Simulation summary

FeMnSr2O6 [P4/mmm] by r²SCAN+U => highest magnetic moment on any atom 3.48 Bohr magnetons, μ_0M_s 0.74 T, absolute value of the spin polarization at EF 6 %, E(lowest non-FM order) − E(FM) 8 meV per magnetic atom
Pt14Li7Cs2 [P-6] by r2SCAN => ΔEf -0.50 eV/atom
(110)-oriented gallium antimonate surface [P-42_1m] by DD-RSH-CAM, with the vacuum from r²SCAN+rVV10 => DD-RSH-CAM ionization potential 10.03 eV, EA (DD-RSH-CAM) 6.11 eV
(001)-oriented Rh2Th3B2C3 surface [I4/mmm] by r2SCAN => surface energy σ 1.25 J/m2
C15 Ru2Sm by r2SCAN => theoretical density 10.77 g/cm3, formation energy ΔEcp relative to the most competing phases 24 meV per atom, electronic density of states at the Fermi level N(EF) 0.90 per eV per atom
Cu(0.1% Zr) with Σ5(310) grain boundaries and 140 nm grain size by our DFT code (PBE) with saddles => activation energy for diffusion of matrix atoms in the solute-covered GB 1.35 eV, residual solute content in the grains 0.018 at%, energy of segregation -1.63 eV, common logarithm of the failure time tf in hours 6.39
(111)-oriented NiYBC surface [P4/nmm], NM calculation by r2SCAN => surface energy σ 1.58 J/m2
Chevrel-phase Mo3CuS4 [P-1] by r2SCAN => theoretical density 5.82 g/cm3, formation energy ΔEcp relative to the most competing phases 24 meV per atom, cohesive energy (E_coh) 4.78 eV/atom, electronic density of states at the Fermi level N(EF) 0.61 per eV per atom [experiment: Mo3CuS4 (rhombohedral Chevrel phase, R-3): density 5.82 g/cm³]
threefold F in ZrO2 at Δμ(O) = −3 eV by VASP (PBEsol, Makov-Payne) (remark: Fermi level 2 eV below the conduction edge) => energy of formation -1.39 eV
crystal of GaSe grown at anion share 0.85 and a temperature of 900 °C, with zinc doping of 10^18.5 per cm³ by our DFT code (r²SCAN) => log₁₀(p/cm⁻³) 17.67, log10 of the number of compensating elementary charges per cm³ 15.06, log₁₀ solid solubility (cm⁻³) 18.68, thermodynamic supersaturation -0.0718 eV
bixbyite In2O3 [Ia-3] by r2SCAN => volume per atom 13.1 A^3/atom [experiment: volume 12.94 Å³/atom (diffraction)]
nitrosyl fluoride [R-3m] by r²SCAN+D4 => ΔEf -0.35 eV/atom
Al3BO6 [Pnma] by r2SCAN => volume per atom 8.3 A^3/atom
SiO2 in the laumontite (LAU) framework at 4 bar and 365 K by PBE-D3(BJ) => lattice energy relative to the quartz form 11.5 kJ/mol per T
PaSiSe [I4/mmm] by r2SCAN => theoretical density 8.75 g/cm3, formation energy ΔEcp relative to the most competing phases -26 meV per atom, cohesive energy (E_coh) 5.63 eV/atom, electronic density of states at the Fermi level N(EF) 0.86 per eV per atom
NbYCa2O6 [R3] by r2SCAN => volume per atom 13.7 A^3/atom
BiHf2 [C2/m] by r²SCAN+rVV10 => calculated band gap 0.00 eV
γ-magnesium hydride by r2SCAN => calculated band gap 4.28 eV
Ca3SrO4 [R-3m] by PBE0 => electronic band gap at the PBE0 level 5.77 eV
(131)-oriented Cu4RhMg surface [Cmmm] by RPBE => energy of carbon adsorption with the revised Perdew–Burke–Ernzerhof (RPBE) functional 2.54 eV
PtYb3N [Pm-3m] by r²SCAN+rVV10 => calculated band gap 0.00 eV
GaP, doped with 10^16.9 cm⁻³ Mg, grown at 800 °C with anion share 0.5 by HSE (33% exact exchange) defect energies in mass action (remark: an upper limit) => log10 of the number of compensating elementary charges per cm³ 12
Ga6CuNiLa2 [P4mm] by r2SCAN => theoretical density 7.19 g/cm3, formation energy ΔEcp relative to the most competing phases -2 meV per atom, cohesive energy (E_coh) 3.98 eV/atom, electronic density of states at the Fermi level N(EF) 0.37 per eV per atom
(10-14)-oriented Pd3CsTe2 surface [R-3m], a different cut by r²SCAN+rVV10 (remark: perhaps lowered by a distortion) => surface energy σ 0.03 J/m2
(100)-oriented Mo3N2S6 surface [Amm2] by r²SCAN+D4 => surface energy σ 0.04 J/m2
H–Si–NH–Si(O)–OCH3 dimer under −1% strain by PBE => strain and steric energy 0.76 eV per dimer, ionization potential 3.92 eV
a hole in MgO at strains of +1.3% and +1.3% by VASP (tuned hybrid, single points) => hopping barrier 0.189 eV
AlSb with 4% GaSb, doped with 10^18.5 cm⁻³ Zn, grown at 450 °C with anion share 0.5 and 10^−3 bar of hydrogen, annealed at 350 °C by VASP (PBEsol) => log₁₀(p/cm⁻³) 18.50, acceptor transition level relative to the VBM 0.0295 eV, thermodynamic supersaturation -0.455 eV
WTaRbO6 [Ima2] by r2SCAN => ΔEf -2.71 eV/atom
Hf2CS2 [R-3m] by r2SCAN => ΔEf -1.41 eV/atom
AlSb, doped with 10^19.7 cm⁻³ Ge, grown at 900 °C with anion share 0 by HSE (33% exact exchange) defect energies in mass action => log₁₀(p/cm⁻³) 19.69, log₁₀ solid solubility (cm⁻³) 19.99, thermodynamic supersaturation -0.134 eV
(112)-oriented GaTlSiTe4 surface [I-4], against: TiO2 by band alignment in G0W0 (on r²SCAN's bands) => G₀W₀ VBO for holes coming from rutile TiO2 -1.99 eV, minimum band offset relative to rutile TiO2 (G0W0) -1.99 eV